DFT results

* ZrSnS4 (P2/m), sheet, 3 layers: r2SCAN+D3(BJ) VBM depth below vacuum 6.9 eV
* rock-salt CsCl (Fm-3m), (001) surface, 3.4 Å film: DFT (PBEsol) VBM depth below vacuum 5.7 eV [measured: CsCl (Pm-3m): ionisation energy = 7.71 eV (photoelectric threshold)]
* ordered Na$_{0.5}$Li$_{0.5}$Cl(11-20) slab (R-3m, rhombohedral), d$_{slab}$ = 5.6 Å: PBE+D3(BJ) VBM depth below vacuum 6.2 eV
* Y$_{2}$HfGeO$_{7}$(010) slab (Cm, monoclinic), d$_{slab}$ = 9.3 Å: DFT (PBEsol) VBM depth below vacuum 5.8 eV
* BaCdPF(100) slab (P4/nmm, tetragonal), d$_{slab}$ = 6.6 Å: r2SCAN+D3(BJ) VBM depth below vacuum 3.7 eV
* 3R-MoS2 (R3m), sheet, 1 layer: PBE+D3(BJ) VBM depth below vacuum 5.9 eV [measured: MoS2 (2H monolayer, P63/mmc): ionisation energy = 6.02 eV (monolayer, UPS)]
* cubic indium(III) nitride(110) slab, d$_{slab}$ = 10.6 Å: DFT (PBEsol) VBM depth below vacuum 5.3 eV
* AlPN$_{2}$, atomically thin sheet: DFT (PBEsol) VBM depth below vacuum 6.0 eV
* ordered Sc$_{0.6}$Al$_{0.4}$N(100) slab (C2/m, monoclinic), d$_{slab}$ = 13.2 Å: DFT (PBEsol) VBM depth below vacuum 4.1 eV
* ordered GaSe$_{0.5}$S$_{0.5}$ (R3m, rhombohedral), atomically thin sheet, layer count 3: PBE0@PBE (remark: doubtful) VBM depth below vacuum 5.8 eV
* θ-Al2O3 (C2/m), (001) surface, 10.9 Å film: DFT-LDA VBM depth below vacuum 7.0 eV
* rutile SnO2 (P42/mnm), (100) surface, 11.9 Å film: HSE06@PBE VBM depth below vacuum 9.3 eV [measured: SnO2 (rutile, P42/mnm): ionisation energy = 8.5 eV]
* ordered In$_{0.5}$Ga$_{0.5}$N(11-20) slab (P3m1, trigonal), d$_{slab}$ = 8.4 Å: HSE06@PBE VBM depth below vacuum 6.1 eV
* Sn$_{2}$NBr, atomically thin sheet: DFT (PBE) VBM depth below vacuum 5.4 eV
* ordered Bi$_{2}$S$_{1.5}$Se$_{1.5}$ (Pm, monoclinic), atomically thin sheet, layer count 2: rVV10 (remark: doubtful) VBM depth below vacuum 5.4 eV
* ordered Sc$_{0.75}$Al$_{0.25}$N(11-20) slab (R-3m, rhombohedral), d$_{slab}$ = 4.7 Å: DFT (PBE) VBM depth below vacuum 3.4 eV
* cubic aluminium phosphide(110) slab, d$_{slab}$ = 5.8 Å: HSE06@PBE VBM depth below vacuum 6.1 eV
* monoclinic gallium(III) oxide(100) slab, d$_{slab}$ = 6.0 Å: HSE06@PBE VBM depth below vacuum 8.4 eV
* HfSSe (P3m1), sheet, 2 layers: HSE06@PBE VBM depth below vacuum 6.1 eV
* orthorhombic lead(II) chloride(010) slab, d$_{slab}$ = 9.0 Å: DFT-LDA VBM depth below vacuum 6.9 eV
* InAl3As4 (Cm), (010) surface, 8.2 Å film: DFT (PBEsol) VBM depth below vacuum 5.3 eV
* galena (lead(II) sulfide) (Fm-3m, cubic), (001) facet, d$_{slab}$ = 8.9 Å: DFT (PBEsol) VBM depth below vacuum 4.4 eV [measured: PbS (Fm-3m): ionisation energy = 5 eV (photoemission threshold)]
* BiSbSeTe$_{2}$ (R3m, rhombohedral), atomically thin sheet, layer count 3: DFT-LDA (remark: doubtful) VBM depth below vacuum 5.1 eV
* ordered ZnS$_{0.5}$Se$_{0.5}$(11-20) slab (P3m1, trigonal), d$_{slab}$ = 9.9 Å: HSE06+D3(BJ)-ATM VBM depth below vacuum 6.5 eV
* ordered AlP$_{0.5}$As$_{0.5}$(11-20) slab (R3m, rhombohedral), d$_{slab}$ = 15.8 Å: r2SCAN meta-GGA VBM depth below vacuum 5.8 eV
* Co$_{2}$PBr(11-20) slab (P-6m2, hexagonal), d$_{slab}$ = 4.9 Å: DFT (PBE) VBM depth below vacuum 5.2 eV
* AgInI4 (P2/m), sheet, 2 layers: r2SCAN+rVV10 VBM depth below vacuum 5.8 eV
* GaSb (gallium antimonide), (11-20)-oriented film, approx. thickness 8 Å, As instead of the outermost Sb: DFT-LDA VBM depth below vacuum 5.2 eV
* diamond cubic Si (Fd-3m), (001) surface, 20.5 Å film, hydrogen-capped: LAK VBM depth below vacuum 5.1 eV
* GaAl$_{2}$P$_{3}$(11-20) slab (P3m1, trigonal), d$_{slab}$ = 7.8 Å: MS2 VBM depth below vacuum 5.9 eV
* Ge$_{3}$H, atomically thin sheet, Cl substitution at the outermost H sites: DFT-LDA VBM depth below vacuum 5.9 eV
* A-type gadolinia(0001) slab, d$_{slab}$ = 6.0 Å: DFT (PBE) VBM depth below vacuum 5.9 eV